Calculated properties

Calculations on CrZrHfN3 (I4mm) with PBEsol yield a density of 9.285 g/cm³, a mean distance to the nearest neighbour of 2.111 Å, a lattice constant a of 3.144 Å, a lattice constant c of 13.16 Å and a mean distance from the Zr site to its 6 nearest neighbours of 2.229 Å.

With rev-vdW-DF2, we obtain for MgPbO₂ (P4mm, no. 99) a density of 6.088 g/cm³, a mean distance to the nearest neighbour of 2.146 Å, a lattice constant a of 3.996 Å, a lattice constant c of 13.50 Å and a mean distance from the Pb site to its 4 nearest neighbours of 2.336 Å.

Calculations on L12 TiCo₃ (Pm3̄m, no. 221) with PBEsol yield a density of 8.394 g/cm³, a mean distance to the nearest neighbour of 2.505 Å, a lattice constant a of 3.542 Å and a mean distance from the Ti site to its 12 nearest neighbours of 2.505 Å. Experimentally, it has a = 3.612 Å (295 K).

With PBEsol, we obtain for Ga₄Al₃As₇ (R3m, no. 160) (R3m ordering, 43% unlike pairs) a density of 4.601 g/cm³, a mean distance to the nearest neighbour of 2.454 Å, a lattice constant a of 4.011 Å and a lattice constant c of 68.72 Å.

With PBE, we obtain for bcc Nb a density of 8.517 g/cm³, a mean distance to the nearest neighbour of 2.866 Å, a lattice constant a of 3.309 Å and a mean distance from the Nb site to its 8 nearest neighbours of 2.866 Å. In experiments on Nb (Im-3m), the density is 8.58 g/cm³ (bcc) and a = 3.3 Å (bcc, 293 K).

Calculations on AuAg₂Pd₃ (Amm2, no. 38) with LDA yield a density of 13.35 g/cm³, a mean distance to the nearest neighbour of 2.751 Å, a lattice constant a of 4.596 Å, a lattice constant b of 2.763 Å, a lattice constant c of 14.34 Å and a mean distance from the Pd site to its 12 nearest neighbours of 2.779 Å.

With PBE, we obtain for In3Ga2AsN6 (P3m1) a density of 6.163 g/cm³, a mean distance to the nearest neighbour of 2.039 Å, a lattice constant a of 3.511 Å, a lattice constant c of 16.23 Å and a mean distance from the As site to its 4 nearest neighbours of 2.023 Å.

With PBEsol, we obtain for spinel MgRh₂O₄ (-1% axial strain in the [001] direction) a density of 6.321 g/cm³, a mean distance to the nearest neighbour of 2.014 Å, a shortest distance from O to its first shell of neighbours of 2.004 Å, a longest distance from O to its first shell of neighbours of 2.043 Å and a mean transverse strain of 0.406 %.

With PBEsol, we obtain for Al₂Se₃ (R3̄c, no. 167) a density of 4.740 g/cm³, a mean distance to the nearest neighbour of 2.517 Å, a lattice constant a of 6.393 Å, a lattice constant c of 17.27 Å and a mean distance from the Se site to its 4 nearest neighbours of 2.554 Å. As measured, Al2Se3 (α) has a density of 3.9 g/cm³ (300 K).

Calculations on Cd₅S₂SeTe₂ (I4̄m2, no. 119) with PBE yield a density of 5.205 g/cm³, a mean distance to the nearest neighbour of 2.684 Å, a lattice constant a of 4.442 Å, a lattice constant c of 31.06 Å and a mean distance from the Cd site to its 4 nearest neighbours of 2.714 Å.

With PBE, we obtain for LaScRu₂O₆ (R3, no. 146) a density of 6.542 g/cm³, a mean distance to the nearest neighbour of 2.089 Å, a lattice constant a of 5.478 Å, a lattice constant c of 14.12 Å and a mean distance from the Sc site to its 6 nearest neighbours of 2.152 Å.

With r²SCAN, we obtain for Sb₂RuFeO₆ (R3, no. 146) a density of 6.363 g/cm³, a mean distance to the nearest neighbour of 2.001 Å, a lattice constant a of 5.632 Å, a lattice constant c of 14.15 Å and a mean distance from the Sb site to its 6 nearest neighbours of 2.391 Å.

Calculations on La (I4/mmm, no. 139) with PBEsol yield a density of 6.824 g/cm³, a mean distance to the nearest neighbour of 3.553 Å, a lattice constant a of 4.331 Å, a lattice constant c of 3.604 Å and a mean distance from the La site to its 10 nearest neighbours of 3.563 Å. In experiments on La (P63/mmc), the density is 6.166 g/cm³ (given as specific gravity).

With rev-vdW-DF2, we obtain for SnSiPAs (R3m, no. 160) a density of 4.621 g/cm³, a mean distance to the nearest neighbour of 2.406 Å, a lattice constant a of 3.393 Å, a lattice constant c of 27.33 Å and a mean distance from the Sn site to its first shell of neighbours of 2.768 Å.

With PBEsol, we obtain for PrFeS₃ (Pm3̄m, no. 221) a density of 5.411 g/cm³, a mean distance to the nearest neighbour of 2.425 Å, a lattice constant a of 4.480 Å and a mean distance from the Pr site to its 12 nearest neighbours of 3.168 Å.

With PBE, we obtain for GePbCSn (Pmm2, no. 25) a density of 7.075 g/cm³, a mean distance to the nearest neighbour of 2.397 Å, a lattice constant a of 3.804 Å, a lattice constant b of 4.188 Å, a lattice constant c of 6.048 Å and a mean distance from the Pb site to its 2 nearest neighbours of 2.431 Å.

With PBEsol, we obtain for perovskite KMgH₃ (-0.75% biaxial strain parallel to (001)) a density of 1.784 g/cm³, a mean distance to the nearest neighbour of 2.137 Å, a shortest distance from H to its first shell of neighbours of 1.970 Å, a longest distance from H to its first shell of neighbours of 1.992 Å and a strain normal to the (001) plane of 0.386 %.

Calculations on BaSrTi2O6 (Pm) (at 6 GPa) with PBEsol yield a density of 5.848 g/cm³ and a change in volume of -3.655 %.

With PBE, we obtain for InGaAlSb₃ (P3m1, no. 156) a density of 4.955 g/cm³, a mean distance to the nearest neighbour of 2.727 Å, a lattice constant a of 4.483 Å, a lattice constant c of 22.21 Å and a mean distance from the Sb site to its 4 nearest neighbours of 2.757 Å.

Calculations on wurtzite CdTe (P6₃mc, no. 186) with PBEsol yield a density of 5.884 g/cm³, a mean distance to the nearest neighbour of 2.801 Å, a lattice constant a of 4.569 Å, a lattice constant c of 7.494 Å and a mean distance from the Cd site to its 4 nearest neighbours of 2.802 Å. Experiment gives it a density of 5.9 g/cm³ (wurtzite, 300 K) and a = 4.57, c = 7.47 Å (wurtzite, 298 K).

Calculations on Ba₃Y₂O₆ (I4/mmm, no. 139) with PBEsol yield a density of 5.668 g/cm³, a mean distance to the nearest neighbour of 2.279 Å, a lattice constant a of 4.342 Å, a lattice constant c of 21.32 Å and a mean distance from the Y site to its 5 nearest neighbours of 2.187 Å.

With PBE+D3(BJ), we obtain for Al2SeS (R3m) a density of 2.983 g/cm³, a mean distance to the nearest neighbour of 2.385 Å, a lattice constant a of 3.641 Å, a lattice constant c of 24.00 Å and a mean distance from the Al site to its 4 nearest neighbours of 2.431 Å.

Calculations on Ba2ScTaO6 (P4/mmm) with PBEsol yield a density of 7.171 g/cm³, a mean distance to the nearest neighbour of 2.163 Å, a lattice constant a of 4.085 Å, a lattice constant c of 8.279 Å and a mean distance from the Sc site to its 6 nearest neighbours of 2.092 Å.

Calculations on BaSrNb₂O₆ (P4/mmm, no. 123) with PBE yield a density of 6.147 g/cm³, a mean distance to the nearest neighbour of 2.212 Å, a lattice constant a of 5.789 Å, a lattice constant c of 4.085 Å and a mean distance from the Nb site to its 6 nearest neighbours of 2.045 Å.